Benchmark for Cu3B7O13Br (F-43c)

Volume. Calculations give 8.89 Å³/atom with r2SCAN meta-GGA and 8.9 Å³/atom with r2SCAN+U. Measurements give 8.90 Å³/atom (diffraction).